Simulation summary

Crystal  Space group  System  Functional  Remark  Result  measured
Ta2O5 (tantalum pentoxide)  Pmmn  (010) slab, film thickness 6.5 Å  GGA-PBE  doubtful: it includes the strain energy of another functional's geometry  E_surf 0.58 J m-2  -
TiPtCuAl3  Amm2  (010) surface, 7.4 Å film  GGA-PBE  -  vacuum work function 4.04 eV  -
CoPtGeSi  P21  (100) slab, film thickness 9.6 Å  optB86b-vdW  doubtful: it includes the strain energy of another functional's geometry  E_surf 1.02 J m-2  -
PtCuAl4  I422  Ru substituting for Pt, 1 in 4  GGA-PBEsol  -  density of states within about 0.4 eV of the Fermi energy 0.382 states/eV per atom  -
ordered Sn0.25Si0.75  P2/m  (100) slab, 5.7 Å thick hydrogen-passivated film  HSE06@PBE  -  E_vac − E_VBM 5.21 eV  -
zinc-blende scandium nitride  -  -  r²SCAN  -  lattice parameter a 4.884 Å  -
Cs2AgAlCl6  Fm-3m  Sn atom occupying an Al lattice site (Sn_Al), 1-in-4 replacement  GGA-PBE  doubtful  net spin magnetic moment per cell 0.380 Bohr magnetons; largest single-site spin moment (m_max) 0.094 Bohr magnetons  -
HfSSe  P21/m  2D sheet, layer count 1  PW91  -  conduction band minimum below the vacuum level 5.15 eV  -
ordered Si1.5Ge0.5C  I-4m2  (100) slab, film thickness 4.9 Å  GGA-PBEsol  -  mean nearest-neighbour distance 1.954 Å; extent of the slab's atomic coordinates along the surface normal 4.653 Å; shortest interatomic distance 1.826 Å  -
BaPb2Zr2TiO9  P3m1  -  GGA-PBE  -  V/N 14.2 Å³/atom  -
Ti2MnCo  P4/mmm  (110) slab, film thickness 8.3 Å  GGA-PBEsol  doubtful  density of states within about 0.2 eV of the Fermi energy 1.112 states/eV per atom  -
wurtzite zinc sulfide  P63mc  (11-20) slab, film thickness 11.3 Å  revTPSS  -  conduction band minimum below the vacuum level 3.34 eV  ZnS (phase not stated): electron affinity = 4 eV
B20 RhSn  -  (001) slab, film thickness 5.1 Å  optB88-vdW  -  density of states within about 0.2 eV of the Fermi energy 0.555 states/eV per atom  -
HfSe2 (hafnium diselenide)  P-3m1  N atom occupying a Se lattice site (N_Se), doped with 25% nitrogen and biaxially strained by -0.5% in the (0001) plane  PBE+D3(BJ)  doubtful  net spin magnetic moment per cell 0.387 Bohr magnetons; largest single-site spin moment (m_max) 0.141 Bohr magnetons  -
cotunnite (PbCl2)  Pnma  (100) surface, 11.3 Å film  PET-MAD-S 1.6 (machine-learned potential)  -  E_surf 0.44 J m-2  -
CaIn2Si2  P4mm  -  PET-OMat-S (machine-learned potential)  -  bulk elastic modulus 42 GPa  -
ordered Mg0.5Zn0.5O  P-6m2  -  HSE  -  calculated largest spacing between adjacent energy levels near the Fermi level 2.967 eV; calculated gap between the highest occupied and lowest unoccupied levels 2.967 eV  Mg0.5Zn0.5O (alloy): band gap = 4.5 eV (film)
ordered Cs0.5K0.5Br  R-3m  -  GGA-PBE  -  bulk elastic modulus 12 GPa  -
InF3  R-3c  Zn substituting for In, 1 in 8  r²SCAN  -  net spin magnetic moment per cell 1 Bohr magnetons; largest single-site spin moment (m_max) 0.233 Bohr magnetons  -
hexagonal diamond (carbon)  -  -  PET-MAD-S 1.6+D3(BJ) (machine-learned potential)  -  V/N 5.6 Å³/atom  volume = 5.56 Å³/atom (diffraction)
ordered In0.8Ga0.2As  R3m  -  SevenNet-l3i5 (machine-learned potential)  -  E_f -0.24 eV atom⁻¹  -
FeCo3B2  Fmm2  -  GGA-PBE  -  E_f -0.26 eV atom⁻¹  -
InGaSeTe  P-6m2  Si atom occupying a Ga lattice site (Si_Ga), biaxially strained by -0.5% in the ordered crystal's own (0001) plane, 1 out of 8  PBEsol+D3  doubtful: it includes the strain energy of another functional's geometry  substitutional energy 1.47 eV  -
rhombohedral gallium fluoride  -  vanadium atom occupying a Ga lattice site, 1-in-8 replacement  GGA-PBE  -  lattice parameter a 5.111 Å; lattice constant c 13.41 Å; ⟨d⟩ from the doped site to its 6 NNs 1.959 Å; change in average atomic volume 0.817 %  -